{"formula": "elpasolite cesium sodium indium chloride", "xc": "vdW-DF2", "theoretical E_g (direct) [eV]": 2.256, "expt.": "optical gap = 4.9 eV (powder, UV-vis absorption)"}
{"formula": "GeSi3O8", "sg": "P2/m, monoclinic", "case": "-2.4% uniaxial strain along [100], other dimensions held", "xc": "HSE06@PBE", "theoretical E_g (direct) [eV]": 6.255}
{"formula": "ScInAlN3", "sg": "P3m1, trigonal", "xc": "r²SCAN", "theoretical E_g (direct) [eV]": 2.733}
{"formula": "Ga4Al2As5Sb", "sg": "Pm, monoclinic", "xc": "GW (G0W0 from PBEsol)", "theoretical E_g (direct) [eV]": 0.947}
{"formula": "Sn3GeO4", "sg": "Cm, monoclinic", "xc": "HSE06@PBE", "remark": "doubtful: the cell's symmetry or starting geometry may have kept it from a lower structure", "theoretical E_g (direct) [eV]": 2.548}
{"formula": "Pb2ZrHfO6", "sg": "Pmm2", "case": "+2% biaxial strain in the (001) plane, other dimensions held", "xc": "HSE06@PBE", "theoretical E_g (direct) [eV]": 3.615}
{"formula": "CsCl-type CsAu", "sg": "Pm-3m", "case": "at 6 GPa", "xc": "PBE+D3(BJ)", "theoretical E_g (direct) [eV]": 0.676}
{"formula": "cubic strontium zirconate", "xc": "WC", "theoretical E_g (direct) [eV]": 3.537}
{"formula": "HAlO2", "sg": "Pmn21", "xc": "GW (G0W0 from PBE)", "theoretical E_g (direct) [eV]": 8.357}
{"formula": "MoO3 (molybdenum trioxide)", "case": "nanosheet, +1% uniaxial strain in its plane, at right angles to a shortest lattice vector", "xc": "HSE03", "theoretical E_g (direct) [eV]": 4.059}
{"formula": "NaLaZr2O6", "sg": "P4/mmm, tetragonal", "case": "on the lattice of NaLaTi2O6", "xc": "r²SCAN", "theoretical E_g (direct) [eV]": 3.885}
{"formula": "InSc3N4", "sg": "Pmm2, orthorhombic", "case": "+2% biaxial strain in the (001) plane", "xc": "HSE06", "theoretical E_g (direct) [eV]": 2.411}
{"formula": "Cd3ZnTe2Se2", "sg": "Amm2, orthorhombic", "xc": "GLLB-SC", "theoretical E_g (direct) [eV]": 1.071}
{"formula": "SnSiO4", "sg": "P2, monoclinic", "xc": "PBE0", "theoretical E_g (direct) [eV]": 5.278}
{"formula": "MgH2MoO5", "sg": "P-1, triclinic", "xc": "LAK", "theoretical E_g (direct) [eV]": 4.586}
{"formula": "ZnScAlO4", "sg": "Imma, orthorhombic", "case": "on the lattice of ZnGaAlO4", "xc": "GGA-PBEsol", "theoretical E_g (direct) [eV]": 3.789}